Calculated properties

Q: What does HSE06 hybrid DFT give for barium bismuth tantalum oxide (Ba2BiTaO6) [R-3]?
A: The computed band gap is 3.61 eV.
When Ba2BiTaO6 (R-3) is measured, the band gap is 3.2 eV (film, 40 nm, optical absorption).

Task: estimate the HSE06 hybrid DFT result for EuTiNb2N4 [P-3m1].
Answer: volume 11.2 Å³ per atom

Task: estimate the r2SCAN+U result for iron oxide (Fe4O5) [C2/m].
Answer: density 4.94 g/cm³ and energy above competing phases 54 meV/atom

Task: estimate the a Pourbaix diagram (r2SCAN, with tabulated energies of ions and oxides) result for Cd3ZnTe2Se2 [Pc].
Answer: largest share of its atoms other than O and H that dissolve or leave as gas at pH 7 from −0.7 to 0.7 V 58 %, volume of the solids with oxygen that it turns into where it is least stable at pH 7 from −0.7 to 0.7 V, over its own 0.6 and largest driving force to decompose in water at pH 7 from −0.7 to 0.7 V 0.61 eV per atom

Q: What does r2SCAN+U give for potassium manganese chromium oxide (K2MnCrO4) [I-4]?
A: The density is 3.26 g/cm³.

Q: What does r2SCAN+U give for lead iron tantalum oxide (Pb2FeTaO6) [P4/mmm]?
A: The density is 9.53 g/cm³.

Q: What does HSE06 hybrid DFT give for xenotime YPO4 [I4_1/amd]?
A: The net moment is 0.00 μB per atom.

Q: What does DFT (PBE) give for Mn2(OH)3Br [R-3m]?
A: The density is 3.41 g/cm³, the energy above competing phases is 29 meV/atom and the cohesive energy is 3.91 eV/atom.

Task: estimate the r2SCAN meta-GGA result for Na3BO3 [P21/m].
Answer: net moment 0.00 μB per atom

Task: estimate the DFT (PBE) result for lanthanum palladium sulfide (LaPd3S4) [Pm-3n].
Answer: net moment 0.00 μB per atom

Q: What does r2SCAN meta-GGA give for calcium iron oxide (Ca2Fe2O5) [Ima2]?
A: The energy of formation is -2.42 eV per atom.
In the lab, Ca2Fe2O5 (Pnma) shows a formation enthalpy of -2140 kJ/mol (298 K, thermochemical tables).

Task: estimate the rev-vdW-DF2 result for monoclinic InSe.
Answer: density 6.02 g/cm³ and energy above competing phases 5 meV/atom
In experiments on InSe (phase not stated), the density is 5560 kg/m³.